DFT results

Within GGA-PBE, Hf2GeSiO8 [I-4] is found to have a unit cell dimension a of 4.819 Å, a c lattice constant of 10.56 Å, a ρ of 7.932 g cm⁻³ and a mean NN distance of 1.798 Å.

ZnCd3SeTe3 [R3m] (under an applied pressure of 0.5 GPa) was studied in Stillinger-Weber (force field), where its cell volume per atom equals 30.6 Å3/atom.

In4C2Ge [R3m] was studied in rev-vdW-DF2, where its ρ equals 6.331 g cm⁻³, its mean NN distance equals 2.439 Å, its unit cell dimension a equals 3.579 Å, its c lattice constant equals 39.43 Å and its mean first-shell distance ⟨R⟩ for the In site equals 2.372 Å.

Within SevenNet-l3i5 (machine-learned potential), NbTa2N3 [R32] ((10-10) plane strained biaxially by +1.6%, remaining dimensions unchanged) (remark: without LO-TO splitting) is found to have a maximum zone-center phonon frequency (no LO-TO splitting) of 536 1/cm.

MoW6 [R-3] ((0001) in-plane biaxial strain of +4.5%) was studied in EAM (force field), where its E_strain equals 103.8 meV per atom and its average in-plane stress (tensile positive) equals 22.20 GPa.

Within GGA-PBE, a free-standing 2D crystal of YSnSbTe4 is found to have a calculated minimum direct band gap of 0.609 eV.

Within RPBE, NbBiO4 [I-4m2] (under an applied pressure of 5 GPa) is found to have a cell volume per atom of 15.9 Å3/atom. As measured, NbBiO4 (P-1) at ambient pressure has a volume of 13.55 Å³/atom (diffraction).

HfNb3O8 [Immm] was studied in MACE-MPA-0 (machine-learned potential), where its aggregate shear-wave velocity V_S equals 3.484 km/s and its Debye temperature from elastic wave velocities equals 502.9 K.

Within rSCAN, BaSrZr2O6 [P4/mmm] is found to have a calculated E_gap of 3.73 eV.

Within PW91, VTaO5 [Pm] is found to have a calculated E_gap of 0.80 eV.

Within EAM (force field), Al2AgCu [P-6m2] (remark: doubtful: it relaxed to a cell whose proportions differ from the given one's by over 8%) is found to have a G_Hill of 30.33 GPa, a Hill Young's modulus E_H of 83.03 GPa, a single-crystal elastic constant C11 of 168.1 GPa, a single-crystal elastic constant C12 of 99.33 GPa, a single-crystal elastic constant C13 of 72.12 GPa and a single-crystal elastic constant C33 of 139.6 GPa.

MoW3O12 [Pmm2] (under uniaxial strain of +3% in the [001] direction) was studied in HSE06@PBE, where its calculated E_gap equals 2.00 eV.

Within GGA-PBE, AlNiCo2 [P-6m2] is found to have a ⟨v_F⟩ of 1.920 10⁵ m/s, a spin polarization near the Fermi level of -63.70 %, a largest local magnetic moment (spin contribution) of 1.377 μB, a Drude plasma energy ħω_p averaged over directions of 4.753 eV, an in-plane Drude plasma frequency of 4.856 eV and an intraband plasma frequency ω_p (E ∥ c) of 4.541 eV.

GeIn2S2Te2 [Imm2] (on the lattice of GeBi2S2Te2) was studied in GGA-PBE, where its mean NN distance equals 2.610 Å and its mean first-shell distance ⟨R⟩ for the In site equals 2.960 Å.

TaSiC2 [Pm] (+2% biaxial strain in the (001) plane) was studied in LDA (remark: doubtful), where its E_strain equals 10.91 meV per atom.

Ta3SiC4 [P-43m] (shear strain of +1.5% between the [001] and [110] directions) was studied in GGA-PBEsol, where its mean NN distance equals 1.975 Å, its shortest Ta–neighbor distance in the first coordination shell equals 2.077 Å and its distance from Ta to its farthest first-shell neighbor equals 2.087 Å.